| formula | symmetry | case | method | result | observed |
|---|---|---|---|---|---|
| rubidium fluoride (RbF2) | I4/mmm, no. 139 | - | r2SCAN | volume per atom 19.3 Å^3/atom | - |
| Fe-Ir compound FeIr | P4/mmm, no. 123 | - | PBE | net magnetic moment μ 0.00 μ_B/atom | - |
| CuAlGe2P4 | I-4, no. 82 | - | HSE06 | calculated E_g (direct) 1.67 eV | - |
| hexagonal Na3P | P6_3/mmc, no. 194 | - | DD-RSH-CAM | calculated E_g 1.42 eV | - |
| cesium magnesium vanadium chloride (Cs2MgVCl6) | P-3m1, no. 164 | - | r²SCAN+U | spin polarisation of the current along its most favourable direction 0.0 %; maximal altermagnetic spin-splitting energy 0.00 eV; mean altermagnetic band splitting 0.000 eV | - |
| GaCr3S6 | Imm2 | - | r2SCAN | E_f -1.00 eV atom⁻¹ | - |
| calcium zinc hydride (Ca2ZnH6) | Fm-3m, no. 225 | - | HSE06 | calculated E_g (direct) 1.63 eV | - |
| EuIr3B | Fd-3m | - | r2SCAN | volume per atom 17.4 Å^3/atom | - |
| Ruddlesden-Popper Ba2PbO4 | I4/mmm, no. 139 | gap: HSE06, wavelength: 589, thickness: 500 | r²SCAN with independent particles and HSE06's gap, at long wavelengths | static refractive index in the independent-particle approximation 2.09; Δn(ω→0) in the IPA 0.083 | - |
| Ti-Mn-Cu-Be compound TiMnCuBe3 | R3m, no. 160 | transition: Curie | r²SCAN linear response, Monte Carlo | T_C from linear-response J_ij 1329 K | - |
| Hf-V compound HfV2 | I4_1/amd, no. 141 | - | r2SCAN | largest local moment 1.07 μ_B; μ_0M 0.00 T; Fermi-level spin polarization magnitude 0.0 %; lowest energy among non-FM spin configurations, referenced to FM -21 meV per magnetic atom | - |
| thallium cobalt manganese oxide (TlCoMn3O8) | R3m, no. 160 | - | r²SCAN+rVV10 | G-modulus 32 GPa; Young modulus 82 GPa | - |
| magnesium copper arsenide (MgCuAs) | P6_3mc, no. 186 | - | r2SCAN | net magnetic moment μ 0.00 μ_B/atom | - |
| LiTi2Pd | Fm-3m | - | PBE | ρ 5.49 g cm⁻³; energy relative to the most stable decomposition products 247 meV per atom; cohesive energy 4.06 eV atom⁻¹; electronic density of states at the Fermi level N(E_F) 1.40 per eV per atom | - |
| LuB3O6 | P6_3/mmc, no. 194 | - | PBE | E_f -2.68 eV atom⁻¹ | - |
| Th-Os-In compound Th2Os2In | P4/mbm, no. 127 | - | r2SCAN | calculated E_g 0.00 eV | - |
| silver phosphide (AgP2) | P2_1/c, no. 14 | - | r²SCAN+rVV10 | volume per atom 18.7 Å^3/atom | volume = 18.76 Å³/atom (diffraction) |
| lanthanum aluminum oxide (LaAlO3) | I4/mcm, no. 140 | - | PBE | ρ 6.37 g cm⁻³; energy relative to the most stable decomposition products -21 meV per atom; cohesive energy 6.68 eV atom⁻¹ | LaAlO3 (pseudocubic perovskite, R-3c): density = 6.51 g/cm³ (single crystal, 298 K) |
| Ti3Nb4Mo2Se | Cmcm | - | r2SCAN | volume per atom 16.9 Å^3/atom | - |
| cesium gallium chloride (CsGaCl4) | I4_1/a, no. 88 | - | HSE06 | calculated E_g (direct) 5.88 eV | - |
| Ni-In-Sn compound Ni6InSn | P-6m2, no. 187 | - | r2SCAN | E_f -0.09 eV atom⁻¹ | - |
| rubidium nickel fluoride (Rb7Ni2F11) | I4/mmm, no. 139 | double counting: following, kelvin: 600 | PBEsol+DMFT at 600 K | magnetic-ion PDOS normalized to the total DOS at the poorer DMFT gap edge (0 when the gap is absent or determined by a wide band) 88 % | - |
| Ta-Re compound TaRe2 | I4/mmm, no. 139 | - | PBE | volume per atom 16.0 Å^3/atom | - |
| cubic perovskite RbMgF3 | Pm-3m, no. 221 | - | DD-r²SCANH with spin-orbit coupling | calculated E_g 13.47 eV | - |